Simulation summary

| compound | space group | case | observed | functional | remark | result |
|---|---|---|---|---|---|---|
| monoclinic As1 Sb2 Se2 | C2/m | 2D sheet, 1 layer | - | PBEsol+D3(BJ) | - | E_vac − E_VBM 4.14 eV |
| InAl3P2Sb2 | P3m1 | (11-20) surface, 8.3 Å film | - | DFT-HSE06 | - | calculated minimum direct band gap 1.937 eV |
| tetragonal Al5 Ga2 Sb7 | I-4m2 | neutral antimony vacancy (VSb) (site 1 of 4), 28-atom cell | - | DFT-PBEsol | - | calculated energy gap between occupied and unoccupied states 0.000 eV |
| triclinic Ag1 Au1 Cu1 In4 | P1 | - | - | DFT (LDA) | - | electronic DOS in a window of about ±0.4 eV centered on the Fermi energy 0.382 states/eV per atom |
| tetragonal Be1 Cd4 S5 | I-4 | - | - | AM05 | - | calculated largest eigenvalue gap in the neighborhood of the Fermi level 1.561 eV; calculated energy gap between occupied and unoccupied states 1.561 eV |
| ScV2 | I4/mmm | (110) surface, 4.5 Å film | - | DFT-r2SCAN | - | electronic DOS in a window of about ±0.2 eV centered on the Fermi energy 1.632 states/eV per atom |
| orthorhombic Mo2 Se8 Ta1 Ti1 | Pmm2 | antimony on the molybdenum site (SbMo) (site 2 of 2), 1 in 8 | - | DFT-HSE06 | - | electronic DOS in a window of about ±0.4 eV centered on the Fermi energy 0.276 states/eV per atom |
| Sn3Ge2Si | Cm | (010) surface, 8.6 Å film, hydrogen-capped | - | DFT (LDA) | doubtful: it includes the strain energy of another functional's geometry | surface energy referenced to the bulk and molecular H2 0.356 J/m² |
| cubic Ge1 O8 Zr3 | P-43m | - | Ge1 O8 Zr3 (I-42m): volume 10.91 Å³/atom (diffraction) | DFT-PBEsol | - | V/N 10.7 Å3/atom |
| monoclinic ZnMoO4 | - | tin on the molybdenum site (SnMo), 1 in 4 | - | WC | doubtful: it includes the strain energy of another functional's geometry | substitution energy E_sub 6.35 eV |
| triclinic C3 Cr2 Hf2 | P-1 | manganese on the chromium site (MnCr), 1 in 10 | - | BEEF-vdW | doubtful: it includes the strain energy of another functional's geometry | substitution energy E_sub 0.09 eV |
| Zn2SnSe4 | I-42m | neutral Se vacancy, 35-atom cell, from the pure elements | - | MACE-MPA-0 (machine-learned potential) | - | E_f 1.57 eV |
| Mn2Fe4Ni | R-3m | (11-20) surface, 4.8 Å film | - | DFT-PBEsol | doubtful | electronic DOS in a window of about ±0.2 eV centered on the Fermi energy 1.420 states/eV per atom; spin polarisation in the vicinity of the Fermi level -0.61 %; largest on-site spin moment 3.151 Bohr magnetons |
| Zr2TiVN4 | R3m | (11-20) surface, 7.7 Å film | - | PET-OMAD-S (machine-learned potential) | - | γ_surf 2.58 J/m² |
| Nb2MoNi | P4/mmm | - | - | DFT-r2SCAN | - | V/N 15.5 Å3/atom |
| Ti2Se3 | R-3c | - | - | DFT (LDA) | doubtful: it includes the strain energy of another functional's geometry | formation energy from the elements -1.18 eV/atom |
| Pb5Sn3S8 | Pmm2 | - | - | SCAN0 | - | calculated largest eigenvalue gap in the neighborhood of the Fermi level 1.158 eV; calculated energy gap between occupied and unoccupied states 1.158 eV |
| rutile VO2(101) surface | P4_2/mnm | 9.5 Å film | VO2 (P21/c): work function 4.81 eV | WC | - | workfunction 4.84 eV |
| monoclinic Cu6 Ni1 Pt1(010) surface | C2/m | 7.3 Å film | - | DFT-PBEsol | - | γ_surf 1.98 J/m² |
| tetragonal Cr1 N1 Nb1(101) surface | P4/nmm | 8.3 Å film | - | HISS | - | calculated electronic band gap 0.00 eV |
| chalcopyrite AgInSe2 | - | niobium on the indium site (NbIn), 1 in 8 | undoped AgInSe2 (chalcopyrite, I-42d): band gap 1.23 eV | DFT-HSE06 | - | calculated largest eigenvalue gap in the neighborhood of the Fermi level 0.471 eV; calculated energy gap between occupied and unoccupied states 0.302 eV; total spin moment ms of the cell 2 Bohr magnetons; largest on-site spin moment 1.409 Bohr magnetons |
| Al2 B6 Mg1 | - | (10-10)-oriented slab, about 14 Å thick ({11-20} on the underlying hexagonal axes), with Sn for the outermost Al | - | DFT-PBEsol | - | electronic DOS in a window of about ±0.2 eV centered on the Fermi energy 0.168 states/eV per atom |
| tetragonal La3 Li4 O8 Sb1 | I4mm | - | - | SevenNet-0 (machine-learned potential) | - | V/N 14.3 Å3/atom |
| orthorhombic Ag1 Co3 Nb2(010) surface | Ama2 | 4.1 Å film | - | DFT-r2SCAN | - | workfunction 4.11 eV |